Calculated properties

crystal, symmetry, theory, remark, result, measured
niobium vanadium oxide NbVO5, #85, r2SCAN, -, volume 13 Å^3/atom, -
Ca2Pd7Zn10, R3m, r2SCAN, -, D_calc 8.09 g/cc; formation energy ΔEcp relative to the most competing phases 55 meV per atom; atomisation energy per atom 3.02 eV/atom; density of states at the Fermi level 0.45 per eV per atom, -
Cs2TlFeCl6, Fm-3m, r2SCAN+rVV10, -, volume 31 Å^3/atom, -
La2GeBr2, P-3m1, PBE, -, E_form -1.5 eV/atom, -
potassium thallium gold selenide KTlAu2Se4, #83, r2SCAN+rVV10, -, volume 27 Å^3/atom, -
magnesium scandium nitride Mg3ScN3, #194, r2SCAN, -, D_calc 3.14 g/cc; formation energy ΔEcp relative to the most competing phases 94 meV per atom; atomisation energy per atom 4.55 eV/atom, -
lutetium thorium tantalum oxide LuThTaO6, #2, r2SCAN, -, volume 13 Å^3/atom, -
Cs-Au-Sn compound Cs2AuSn2, #82, r2SCAN, -, E_form -0.3 eV/atom, -
Hg3Ni2Se2F6, P-3m1, r2SCAN, -, highest magnetic moment on any atom 1.70 μB; μ0M 0.20 T; magnetic energy difference ΔE = E_other − EFM (lowest-energy other order) 0.0 meV per magnetic atom, -
cesium chromium sulfide Cs2Cr3S4, #42, PBE, -, net spin moment 0.0 μ_B/atom, -
Gd-Cu-Al compound GdCu4Al, #65, r2SCAN, -, volume 15 Å^3/atom, -
Sr3Ni2O5Cl2, #139, r2SCAN, -, highest magnetic moment on any atom 0.80 μB; μ0M 0.00 T; unsigned degree of spin polarisation at EF 0.0 %; magnetic energy difference ΔE = E_other − EFM (lowest-energy other order) -55 meV per magnetic atom, -
tantalum cobalt germanide Ta3CoGe, #26, PBE, -, net spin moment 0.0 μ_B/atom, -
barium aluminum silicide BaAl2Si2, #164, PBE, -, E_form -0.3 eV/atom, -
Mg2Mn2AsBr5, #164, r2SCAN+U+rVV10, -, E_form -1.3 eV/atom, -
terbium ruthenium silicide TbRu2Si2, #139, r2SCAN, -, volume 17 Å^3/atom, volume 16.53 Å³/atom (diffraction)
potassium iron fluoride KFe2F6, #163, r2SCAN+U, the magnetic order is undecided, net spin moment 0.0 μ_B/atom, -
lithium iron oxide Li5Fe4O9, #1, r2SCAN+U, -, D_calc 3.40 g/cc; formation energy ΔEcp relative to the most competing phases 80 meV per atom, -
P3N3Cl3F3, #36, r2SCAN+D4, -, D_calc 2.26 g/cc; formation energy ΔEcp relative to the most competing phases 20 meV per atom, -
palladium phosphide PdP2, #15, r2SCAN, -, net spin moment 0.0 μ_B/atom, -
Tl2HgF6, Cmmm, r2SCAN, -, calculated band gap 1.6 eV, -
europium iridium germanide EuIrGe2, #63, r2SCAN, -, highest magnetic moment on any atom 6.74 μB; μ0M 0.00 T; unsigned degree of spin polarisation at EF 0.0 %; magnetic energy difference ΔE = E_other − EFM (lowest-energy other order) -1 meV per magnetic atom, -
barium cadmium antimonide BaCd2Sb2, #164, HSE06, -, calculated band gap 0.5 eV, -
indium gallium selenide InGaSe2, #6, GW (G0W0@r2SCAN), -, calculated band gap 1.7 eV, -